Computed values

According to r²SCAN, Ba2Ru3O9(OH) in P212121 has a volume of 13.4 Å³ per atom.

At the r2SCAN+U level, Ag3CrBr2Cl6 in C2/m shows a volume of 23.9 Å³ per atom.

According to r²SCAN, Y5AgSi2 in I4/mcm has a volume of 25.3 Å³ per atom.

According to r²SCAN, MoMn3B4 in Pm has a volume of 9.1 Å³ per atom.

At the r2SCAN+rVV10 level, Bi2O2(C4O4) in C2/m shows a volume of 13.5 Å³ per atom.

At the r²SCAN level, Mg2Ag3Zn4 in C2/m shows a volume of 16.1 Å³ per atom.

According to r²SCAN, TiCuGaGe in P4/nmm has a volume of 14.8 Å³ per atom.

At the r²SCAN level, FrRb2SiF7 in P4/mbm shows a volume of 17.6 Å³ per atom.

At the r²SCAN level, NbAu4Zn in P4/mmm shows a volume of 16.9 Å³ per atom.

At the r2SCAN+U+rVV10 level, NiNCl2 in C2/m shows a volume of 22.8 Å³ per atom.

According to r²SCAN, Sr2AgSn in Fm-3m has a volume of 31.3 Å³ per atom.

At the r2SCAN+U+rVV10 level, Rb2CoBr5 in Pmmm shows a volume of 33.0 Å³ per atom.

At the r²SCAN level, BaNi5Ge2 in Immm shows a volume of 15.4 Å³ per atom.

According to r²SCAN, TiMoGe4 in Cmmm has a volume of 15.4 Å³ per atom.

According to r²SCAN, CaNi4P2 in R-3m has a volume of 13.6 Å³ per atom.

According to r²SCAN, Sc6CuIn2 in P-62m has a volume of 22.5 Å³ per atom.

According to r2SCAN+rVV10, KTlPdBr4 in Pmmm has a volume of 33.0 Å³ per atom.

At the r2SCAN+U level, CaV5O7 in P21/m shows a volume of 10.4 Å³ per atom.

At the r²SCAN level, Ni6RhPt3 in P21/m shows a volume of 12.5 Å³ per atom.

At the r²SCAN level, Zr2ZnN in P63/mmc shows a volume of 16.3 Å³ per atom.

According to r²SCAN, K2Ga2Sb2O7 in P-3m1 has a volume of 18.1 Å³ per atom.

At the r2SCAN+rVV10 level, La3PtBi in Cmcm shows a volume of 31.5 Å³ per atom.

At the r²SCAN level, NaCdZn2F7 in Imma shows a volume of 12.4 Å³ per atom.

At the r2SCAN+rVV10 level, C12H8Cu3N14O6 in P-1 shows a volume of 11.1 Å³ per atom. When it is measured, the volume is 11.77 Å³/atom (293 K, diffraction).

At the r²SCAN level, K4RhIr3S8 in R-3m shows a volume of 20.0 Å³ per atom.

At the r2SCAN+rVV10 level, Y6Ge2SiSe3 in C2/m shows a volume of 24.7 Å³ per atom.

According to r²SCAN, LaScRuSi2 in I-4m2 has a volume of 19.5 Å³ per atom.

At the r²SCAN level, Ag3Zn3Ga2 in C2/m shows a volume of 16.2 Å³ per atom.

According to r2SCAN+rVV10, beta-ReCl4 has a volume of 23.7 Å³ per atom.

According to r²SCAN, Rb3Ca2PaO6 in C2/m has a volume of 17.4 Å³ per atom.

According to r2SCAN+rVV10, NbF5 in Pmc21 has a volume of 16.3 Å³ per atom. In experiments on NbF5 (C2/m), the volume is 14.72 Å³/atom (diffraction).

According to r²SCAN, Rh4PtAl5 in P4/mmm has a volume of 13.4 Å³ per atom.